{"formula": "cubic ZnIn₂Se₄", "sg": "Fd-3m", "xc": "MACE-MPA-0 (machine-learned potential)", "volume [Å³ per atom]": 26, "measured": "ZnIn2Se4 (I-4): volume = 26.60 Å³/atom (diffraction)"}
{"formula": "monoclinic GaIn₂BN₄", "sg": "Cm", "xc": "GW (G0W0 from PBE)", "calculated band gap [eV]": 0.9}
{"formula": "2H-SiC", "xc": "PBE0@PBE", "calculated band gap [eV]": 3.8, "measured": "band gap = 3.2 eV (2H)"}
{"formula": "trigonal ordered W₀.₂₅Mo₀.₇₅Se₀.₅Te₁.₅", "sg": "P3m1", "case": "ε_[1-100] = +3%, uniaxial", "xc": "rev-vdW-DF2", "calculated band gap [eV]": 0.4}
{"formula": "orthorhombic FeCo₇", "sg": "Cmm2", "case": "ε_[010] = -1%, uniaxial", "xc": "MACE-MPA-0 (machine-learned potential)", "energy relative to the unstrained cell [meV/atom]": 1.075, "uniaxial stress, positive in tension [GPa]": -3.148}
{"formula": "monoclinic ScB₂N₃", "sg": "C2/m", "xc": "PET-OMat-S (machine-learned potential)", "volume [Å³ per atom]": 9}
{"formula": "tetragonal MoB", "sg": "I4₁/amd", "case": "(100) plane strained biaxially by +3%", "xc": "MS2", "density of states within about 0.2 eV of the Fermi level [states/eV per atom]": 0.366}
{"formula": "hexagonal MnSe", "sg": "P6₃/mmc", "case": "under 8 GPa", "xc": "r²SCAN", "remark": "not the ground state; doubtful", "volume [Å³ per atom]": 19, "measured": "MnSe (P63mc) at ambient pressure: volume = 24.70 Å³/atom (diffraction)"}
{"formula": "triclinic NaWOH₃", "sg": "P-1", "xc": "r²SCAN", "density of states within about 0.4 eV of the Fermi level [states/eV per atom]": 0.258}
{"formula": "orthorhombic Ti₂N₂O", "sg": "Cmc2₁", "xc": "r²SCAN", "bulk modulus [GPa]": 96}
{"formula": "monoclinic Ga₅AlN₅P", "sg": "Cm", "xc": "SevenNet-l3i5 (machine-learned potential)", "volume [Å³ per atom]": 13}
{"formula": "hexagonal VSe", "sg": "P6₃mc", "xc": "GGA-PBEsol", "density of states within about 0.2 eV of the Fermi level [states/eV per atom]": 0.669, "mean Fermi velocity [10⁵ m/s]": 2.752, "spin polarisation near the Fermi level [%]": 88.54, "largest spin moment on one atom [μB]": 2.454, "energy relative to the rocksalt structure [meV/atom]": 126.1}